r2SCAN+rVV10 gives NiBrCl2 in P2/m, no. 10 an E_f of -0.8 eV atom⁻¹.
r2SCAN+rVV10 predicts that Bi2CuO4 (bismuth copper oxide) in P4/ncc, no. 130 has an average volume per atom of 15 Å^3/atom. When it is measured, the volume is 14.96 Å³/atom (30 K, diffraction).